{"compound": "RuCoSi4", "space_group": "R-3m, No. 166", "system": "P = 5 GPa", "method": "r2SCAN", "cell length a [Å]": 3.684, "unit-cell edge length c [Å]": 20.41, "density ρ [g/cm3]": 5.657, "mean nearest-neighbour distance [Å]": 2.285, "smallest first-neighbour distance of cobalt [Å]": 2.231, "maximum distance from Co to its first-shell neighbors [Å]": 2.295}
{"compound": "cubic strontium ferrate(IV)", "system": "ferromagnetic (001) planes stacked antiferromagnetically", "method": "PBE", "cell length a [Å]": 3.856, "density ρ [g/cm3]": 5.547, "mean nearest-neighbour distance [Å]": 2.083, "observed": "SrFeO3 (Pm-3m): a = 3.85 Å; SrFeO3 (perovskite, Pm-3m): density 5.488 g/cm³ (from unit-cell volume)"}
{"compound": "AuInSn3", "space_group": "Cc", "method": "PBE", "cell length a [Å]": 12.23, "lattice constant b [Å]": 6.721, "unit-cell edge length c [Å]": 6.394, "density ρ [g/cm3]": 8.442, "mean nearest-neighbour distance [Å]": 2.904, "∠(a, c) of the conventional cell [°]": 90.26}
{"compound": "10H-zinc sulfide", "system": "ε_[0001] = +1.5%, uniaxial", "method": "PBE", "cell length a [Å]": 3.836, "unit-cell edge length c [Å]": 31.92, "density ρ [g/cm3]": 3.979, "mean nearest-neighbour distance [Å]": 2.360, "smallest first-neighbour distance of sulfur [Å]": 2.360, "maximum distance from S to its first-shell neighbors [Å]": 2.378, "observed": "unstrained ZnS (phase not stated): density 4.05 g/cm³; unstrained ZnS (wurtzite 10H, P63mc): a = 3.824, c = 31.2 Å"}